Simulation summary

HSEsol predicts that ICl (P21/c) has a cell volume per atom of 36.6 Å3/atom. Experiment gives ICl (P21/c) a volume of 35.72 Å³/atom (diffraction).
LAK gives zircon-type LuPO4 (I41/amd) a cell volume per atom of 11.6 Å3/atom. In the lab, LuPO4 (I41/amd) shows a volume of 11.40 Å³/atom (diffraction).
BEEF-vdW predicts that delafossite AgInO2 (R-3m) has a length of lattice vector a of 3.352 Å and a c of 19.266 Å. As measured, it has a = 3.276, c = 18.875 Å (3-layer polytype, powder X-ray diffraction).
rev-vdW-DF2 gives tetragonal WSi2 (I4/mmm) a length of lattice vector a of 3.224 Å and a c of 7.855 Å. When WSi2 (I4/mmm) is measured, a = 3.2, c = 7.81 Å (C11b).
r2SCAN-L gives ZrSeS (P3m1) a cell volume per atom of 25.2 Å3/atom.
r2SCAN+rVV10, corrected for spin-orbit coupling predicts that Ba2BiFeS5 (Pnma) has a ΔE_f of -1.42 eV atom⁻¹.
OFR2 predicts that zinc-blende CdSe has an aggregate shear modulus of 14.6 GPa, an isotropic Young's modulus of 40.2 GPa, an isotropic Poisson's ratio of 0.373, a C11 of 63.5 GPa, a C12 of 47.1 GPa and a C13 of 47.1 GPa. Measurements on CdSe (F-43m) find a Young's modulus of 53 GPa (film, on GaSb (211)B substrate, nanoindentation). Measurements on CdSe (P63mc) find a shear modulus of 15 GPa (polycrystal, 298 K) and a Poisson's ratio of 0.37.
r2SCAN meta-GGA gives rock-salt NbN a cell volume per atom of 10.7 Å3/atom. When it is measured, the volume is 10.50 Å³/atom (diffraction).